DFT results

zinc-blende BP was studied in HSE06@PBE, where its calculated smallest direct gap equals 4.306 eV. In the lab, BP (F-43m) shows a smallest direct gap of 4.25 eV (film, photo- and electroreflectance).
Within DFT (PBE), Ca2Co5C4 (space group Fmmm) is found to have a largest local magnetic moment (spin contribution) of 0.410 μB.
AsTaO4 (space group Cmmm) was studied in DFT (PBE), where its average volume per atom equals 12.5 Å³/atom.
NbAl2 (space group I4/mmm) was studied in DFT (PBEsol), where its average volume per atom equals 16.2 Å³/atom.
Within DFT-LDA, Heusler Ni2MnSn (space group Fm-3m) (+1.6% biaxial strain in the (111) plane, other dimensions held) is found to have a total magnetic moment per atom of 0.94 Bohr magnetons per atom. Experiment gives unstrained Ni2MnSn (Fm-3m) a saturation moment per atom of 1.012 μB (saturation magnetisation).
InAl2P3 (space group Cmc21) was studied in DFT (PBE), where its average volume per atom equals 22.5 Å³/atom.
melilite-type Sr2MgGe2O7 (+1% uniaxial strain along [001]) was studied in rigid-ion Morse (force field), where its E_strained − E_unstrained equals 0.334 meV/atom and its uniaxial stress σ (positive in tension) equals 0.680 GPa.
low quartz (SiO2) (+1% biaxial strain in the (0001) plane, other dimensions held) was studied in Tersoff (force field), where its E_strained − E_unstrained equals 1.361 meV/atom and its avg. in-plane stress (+ = tension) equals 1.592 GPa.